Compound	Symmetry	Case	Method	Remark	Result	experiment
Pca2₁ Hf0.5Zr0.5O2 with Ga on 12.5% and Nb on 12.5% of the cation sites	-	σ = 0, one Hf12Zr12Ga4Nb4O64 SQS supercell, coherent polarization reversal with polar/spacer layer exchange	HSE06 on r2SCAN+rVV10 geometries	another path to the same state is lower	calculated energy gap (at the transition state) 4.87 eV	-
monoclinic (P21/c) HfO2 with uncompensated vacancies on 3.12% of the O sites	-	stress-free, Hf32O62 cell	r2SCAN+rVV10	not checked against measurements	calculated energy gap (counting any defect levels) 1.38 eV	-
wz-AlN with a cation-site Y concentration of 16.7%	-	(0001)-oriented film at +3% epitaxial strain, biaxial, one Al40Y8N48 special quasirandom structure, uniform switching through the hexagonal layered (h-BN-type) phase	HSE06 on r2SCAN+rVV10 geometries	-	calculated energy gap (at the transition state) 3.18 eV	-
Pca2₁ HfO2 with 6.25% Ti on the cation sites	-	(111) film, -3% epitaxial strain, one Hf30Ti2O64 SQS supercell	DFT (LDA)	not checked against measurements	calculated energy gap (counting any defect levels) 3.07 eV	-
wz-Al0.75Sc0.25N with a cation-site Ga concentration of 16.7%	-	(0001) film, +3% epitaxial strain, one Al28Sc12Ga8N48 SQS supercell	DFT-r2SCAN	the same calculation in HSE06 missed its lab check	calculated energy gap (counting any defect levels) 3.38 eV	-
polar orthorhombic HfO2 (space group 29) with cation-site Ba at 3.12% and compensating O vacancies on 1.56% of the O sublattice	-	(001) film with εxx = εyy = -1% in the film plane, one Hf31BaO63 SQS supercell, homogeneous reversal, former spacer layers carrying the polarization afterwards and former polar layers acting as spacers	HSE06 on r2SCAN+rVV10 geometries	-	calculated energy gap (at the transition state) 5.77 eV	-
Si-doped anatase TiO2 (1 Si replacing Ti per 8 f.u.)	-	(001)-oriented film under 0% biaxial strain, space group P-42m	DD-PBE0 on r2SCAN+rVV10 geometries	not checked against measurements	calculated energy gap 3.23 eV	-
zinc blende AlN with Ca on 8.33% of the cation sites and Ta on 4.17% of the cation sites	-	stress-free, one quasi-random Al42Ca4Ta2N48 cell	r2SCAN+rVV10	the same calculation in HSE06 missed its lab check	calculated energy gap (counting any defect levels) 1.93 eV	-
P21/c ZrO2 with 12.5% of the cations replaced by Ce	-	fully relaxed, single Zr28Ce4O64 SQS	DFT-HSE06	not checked against measurements	calculated energy gap (counting any defect levels) 4.11 eV	-
coherent rutile TiO2/SiO2 multilayer with periodic (110) stacking	-	1 and 3 cation planes in turn, stress-free, space group Pmm2	DFT-PBEsol	not checked against measurements; its symmetry isn't settled	calculated energy gap 1.27 eV	-
antipolar orthorhombic (Pbca) Hf0.5Zr0.5O2 with Ga on 6.25% of the cation sites and compensating vacancies on 1.56% of the O sites	-	clamped to the polar phase's (001) plane at 0% biaxial strain, in its own lowest orientation, one quasi-random Hf15Zr15Ga2O63 cell	HSE06 on r2SCAN+rVV10 geometries	not checked against measurements	calculated energy gap (counting any defect levels) 5.22 eV	-
SrGeO3	Pm-3m	-	r2SCAN+rVV10	this method missed its lab check; its symmetry isn't settled	calculated energy gap 0.96 eV	band gap = 2.7 eV (cubic perovskite)